Calculated properties

At the r2SCAN level, rhombohedral ordered Al0.8Ga0.2N [R3m] ((0001) biaxial strain, ε = +0.8%) shows a theoretical min. direct gap of 3.687 eV.

At the PBEsol level, SnSi2Ge3 [Imm2] (+0.5% uniaxial strain along [001]) (remark: without LO-TO splitting) shows a highest optical phonon frequency at Γ of 399 cm^-1.

According to MS2, monoclinic titanium platinum silicide (Ti3PtSi4) [Pm] (remark: doubtful: it includes the strain energy of another functional's geometry) has a formation enthalpy of -0.49 eV per atom.

According to WC, body-centered cubic Ga [Im-3m] (remark: doubtful: it includes the strain energy of another functional's geometry) has an energy per atom referenced to the I-43d structure of 20.43 meV atom⁻¹.

At the AM05 level, rock-salt ZrN shows a V/N of 11.9 A^3/atom. In the lab, it shows a volume of 11.99 Å³/atom (diffraction).

According to MACE-MPA-0 (machine-learned potential), tetragonal nickel zinc oxide (Ni2ZnO4) [I41/a] has a V/N of 10.2 A^3/atom.

At the RPBE level, rhombohedral TiNbCN [R3m] shows an electronic density of states near the Fermi level (within about 0.2 eV) of 0.356 states/eV per atom.

According to r2SCAN, CuSn3 [C2/m] (at 6 GPa) has an electronic density of states near the Fermi level (within about 0.2 eV) of 0.408 states/eV per atom.

At the PET-OMat-S (machine-learned potential) level, VO2(R) (uniaxial strain ε = +2% along [100]) shows an E_strained − E_unstrained of 2.343 meV atom⁻¹ and a longitudinal stress in uniaxial tension (+) or compression (−) of 3.621 GPa.

At the PBEsol+D3(BJ) level, trigonal calcium cadmium arsenide (CaCd2As2) [P-3m1] shows a V/N of 22.4 A^3/atom. In experiments on it, the volume is 23.99 Å³/atom (diffraction).

According to RPBE, orthorhombic barium titanium tin oxide (Ba3Ti2SnO9) [Cmm2] (uniaxial ε_[010] = +2.4%, ε_⊥ = 0) has an E_strained − E_unstrained of 6.397 meV atom⁻¹ and a longitudinal stress in uniaxial tension (+) or compression (−) of 5.721 GPa.

According to rev-vdW-DF2, hexagonal LaGa2 intermetallic [P6/mmm] (remark: without LO-TO splitting) has a highest optical phonon frequency at Γ of 247 cm^-1.

At the PBEsol level, hexagonal hafnium zirconium tungsten carbide (HfZrWC) [P-6m2] (uniaxial ε_[0001] = -3%, ε_⊥ = 0) shows a theoretical band gap of 0.00 eV.

According to PET-MAD-S 1.6+D3(BJ) (machine-learned potential), rhombohedral scandium indium aluminum nitride (Sc2InAl2N5) [R-3m] has a G_Hill of 158.0 GPa, a Hill Young's modulus E_H of 384.8 GPa, an elastic stiffness coefficient c11 of 450.4 GPa, an elastic stiffness coefficient c12 of 132.2 GPa, an elastic stiffness coefficient c13 of 94.23 GPa and an elastic stiffness coefficient c33 of 502.4 GPa.

At the PET-OMAD-S (machine-learned potential) level, trigonal In6Sb5N [P31m] ((0001) biaxial strain, ε = -1.2%) shows a V/N of 29.8 A^3/atom.

At the revTPSS level, cubic Ge3As4 [P-43m] shows a K_0 of 53 GPa.